1. ordered SnS0.5Se0.5, sheet: MS2 ionization potential 4.6 eV
2. trigonal VMo3N4 [P-3m1], ε_biax = +1% in the (0001) plane: r2SCAN strain along the (0001) plane normal -0.547 %
3. cubic RuNiSi [F-43m]: WC (remark: doubtful: it includes the strain energy of another functional's geometry) formation enthalpy 0.0 eV atom⁻¹
4. trigonal ordered Sc0.25Al0.75N [P3m1]: SevenNet-l3i5+D3(BJ) (machine-learned potential) (remark: without LO-TO splitting) top zone-centre optical mode 821 1/cm
5. orthorhombic ferrous selenide [Cmme]: r2SCAN+rVV10 net magnetization 0.0 μB per atom
6. monoclinic CuFeP2O7 [C2]: MACE-MPA-0 (machine-learned potential) K_0 89 GPa
7. tetragonal Pt8In2Te [P4/mmm], ε_biax = -3% in the (001) plane: PBEsol average DOS within approximately ±0.4 eV of the Fermi level 0.454 states/eV per atom, E_strain 21.42 meV/atom, average in-plane stress (σ_xx + σ_yy)/2 (tensile > 0) -7.192 GPa
8. trigonal GaAl2 [P-3m1]: LDA average DOS within approximately ±0.2 eV of the Fermi level 0.387 states/eV per atom
9. TaS2 (tantalum(IV) sulfide), sheet: PBEsol (remark: without LO-TO splitting) top zone-centre optical mode 375 1/cm
10. zinc-blende aluminium phosphide [F-43m], biaxially strained by +1% in the (110) plane, cell otherwise fixed: GFN1-xTB (tight binding) E_strain 2.096 meV/atom, average in-plane stress (σ_xx + σ_yy)/2 (tensile > 0) 1.527 GPa
11. orthorhombic BaZrNi8Sn2 [Cmmm], uniaxially strained by -0.75% along [100]: MACE-MPA-0 (machine-learned potential) E_strain 0.325 meV/atom, applied uniaxial stress (σ > 0 for tension) -0.880 GPa
12. hexagonal HfCl3 (hafnium(III) chloride) [P63/mcm]: PET-OMat-S (machine-learned potential) (remark: doubtful: it includes the strain energy of another functional's geometry) formation enthalpy -1.9 eV atom⁻¹ [measured: HfCl3 (phase not stated): formation enthalpy -778 kJ/mol]
13. cubic MgTi2O4, ε_biax = -1.6% in the (001) plane: GFN1-xTB (tight binding) volume per atom 9 Å³ per atom
14. cubic ordered LuSe0.75S0.25 [Pm-3m]: r2SCAN (remark: doubtful) average DOS within approximately ±0.2 eV of the Fermi level 0.394 states/eV per atom
15. Sr2Cl2BrI [R3m], +1.2% biaxial strain in the (0001) plane: PBE conduction-band effective mass 0.35 mₑ
16. Al4Se3S [P3m1]: r2SCAN+D3(BJ) volume per atom 24 Å³ per atom
17. tetragonal perovskite barium titanium oxide: GW (G0W0 from PBE) computed smallest valence-to-conduction band gap at the same k-point 3.722 eV [measured: smallest direct gap 3.05 eV (298 K, optical absorption)]
18. KSrHfBiO6 [P42/mmc]: SevenNet-0 (machine-learned potential) G_VRH 79.26 GPa, VRH-averaged elastic modulus E 195.7 GPa, Γ-point frequency of the computational cell's topmost phonon branch 763.0 1/cm, ΔE relative to the F-43m configuration 12.30 meV/atom, Poisson's ratio (Voigt–Reuss–Hill average) 0.234, polycrystalline longitudinal sound velocity 5.768 km s⁻¹
19. trigonal ordered Cs0.5Li1.5S [P-3m1]: PBE volume per atom 34 Å³ per atom
20. trigonal MnPtCu [P3m1]: revPBE (remark: not the ground state) computed electronic band gap 0.0 eV
21. tetragonal LiCdPO4 [I-4]: PBE+D3(BJ) conduction-band effective mass 0.57 mₑ
22. hexagonal MoSeTe [P-6m2]: rev-vdW-DF2 C33 49.48 GPa, C44 18.70 GPa
23. sulvanite Cu3NbSe4 [P-43m]: r2SCAN volume per atom 23 Å³ per atom
24. In2AlSb3 [I-4m2], +0.5% biaxial strain in the (001) plane: PBEsol frequency of the lowest Γ-point optical mode (negative values denote imaginary frequencies) 39.00 1/cm
25. Cs2BrI [P4/mmm], -1.5% biaxial strain in the (001) plane, other dimensions held: MACE-MPA-0 (machine-learned potential) E_strain 1.840 meV/atom, average in-plane stress (σ_xx + σ_yy)/2 (tensile > 0) -0.441 GPa
26. trigonal Te [P3121]: PBE+D3(BJ) K_0 36 GPa [measured: bulk modulus 23 GPa (298 K, isothermal)]
27. tetragonal MnO (manganese monoxide) [P42/mmc]: PBE (remark: not the ground state) ρ_calc 5.039 g/cm^3, mean nearest-neighbour (NN) spacing 1.980 Å, a-axis lattice constant 3.024 Å, c lattice constant 5.112 Å, mean distance d_avg of the 4 nearest atoms from the Mn site 1.980 Å [measured: MnO (cubic, Fm-3m): density 5.37 g/cm³ (298 K)]
28. cubic RbAgF3 [Pm-3m]: SevenNet-0 (machine-learned potential) polycrystalline longitudinal sound velocity 3.503 km s⁻¹, shear sound speed (polycrystalline) 1.627 km s⁻¹, elastic-constant Debye temperature T_D 210.5 K
29. ZnTe (zinc telluride), ε_biax = -1% in the (111) plane: PBE E_strain 1.885 meV/atom, average in-plane stress (σ_xx + σ_yy)/2 (tensile > 0) -0.957 GPa
30. rhombohedral dichromium trisulfide: PBE (remark: without LO-TO splitting) top zone-centre optical mode 348 1/cm [measured: highest zone-centre phonon 363.5 cm⁻¹ (powder, Raman)]
31. tetragonal La3RuAl2O9 [P4/mmm]: PBEsol ρ_calc 7.076 g/cm^3, mean nearest-neighbour (NN) spacing 2.051 Å, a-axis lattice constant 3.831 Å, c lattice constant 11.44 Å, mean distance d_avg of the 6 nearest atoms from the Ru site 1.947 Å
32. rhombohedral ordered Mg0.5Zn0.5GeO3 [R3], ε_biax = +2% in the (0001) plane: PBEsol a-axis lattice constant 5.069 Å, c lattice constant 13.65 Å, ρ_calc 5.426 g/cm^3, mean nearest-neighbour (NN) spacing 1.924 Å, shortest Zn–neighbor distance in the first coordination shell 2.006 Å, first-shell Zn bond distance (max.) 2.006 Å